Computed values

[r²SCAN] YScGaN3 [P3m1]: hole mass (harmonic mean over directions) = 0.671 m_e
[PET-OMAD-S (machine-learned potential)] zinc-blende LiBr: volume = 24.5 Å³/atom; vs lab value: LiBr (Fm-3m): volume 20.81 Å³/atom (diffraction)
[MS2] GaAl2As3 [P3m1, no. 156], uniaxial [1-100] strain of -1.6%: hole mass (harmonic mean over directions) = 0.215 m_e, energy relative to the unstrained cell = 2.205 meV/atom, uniaxial stress, positive in tension = -1.886 GPa
[PET-OMAD-S (machine-learned potential)] rock-salt YTe [Fm-3m]: formation energy = -1.40 eV/atom
[PET-OMAD-S (machine-learned potential)] In2PAs [P3m1, no. 156]: volume = 26.8 Å³/atom
[PBE] AlGa2Sb3Te9, nanosheet: density of states within about 0.2 eV of the Fermi level = 0.210 states/eV per atom
[PET-OMAD-S (machine-learned potential)] Pd2AgBi [Fm-3m, no. 225]: lowest optical phonon at the zone centre (negative if imaginary) = 102.3 cm⁻¹
[MS2] PtSSe, nanosheet, biaxially strained in plane by -1% (remark: doubtful): electron affinity = 4.71 eV
[PBE+D3(BJ)] Nb2WMoSe8 [Imm2, no. 44], -4.5% isotropic strain within the (010) plane: lattice constant a = 3.199 Å, lattice constant b = 25.74 Å, lattice constant c = 5.540 Å, density = 7.991 g/cm³, mean distance to the nearest neighbour = 2.537 Å, shortest distance from Nb to its first shell of neighbours = 2.558 Å
[PBE+D3(BJ)] CdZnSeTe [P3m1, no. 156]: mean electron effective mass = 0.08 m_e
[PBEsol] YGaAl4N6 [Cm, no. 8]: mean distance from the Y site to its 4 nearest neighbours = 2.165 Å
[PBEsol] In3Ga2AlN6 [P3m1, no. 156]: theoretical band gap = 0.20 eV
[LDA] GeC [P-6m2, no. 187]: lowest optical phonon at the zone centre (negative if imaginary) = 38.31 cm⁻¹
[rVV10] rock-salt VC [Fm-3m, no. 225]: bulk modulus = 295 GPa
[PBEsol] Hg6SSe5 [R3]: elastic constant C44 = 11.94 GPa, Poisson's ratio (Hill average) = 0.375, longitudinal speed of sound in a polycrystal = 2.971 km/s, transverse speed of sound in a polycrystal = 1.328 km/s, elastic Debye temperature = 146.5 K
[rev-vdW-DF2] Sn2NF [Pmn21]: volume = 18.9 Å³/atom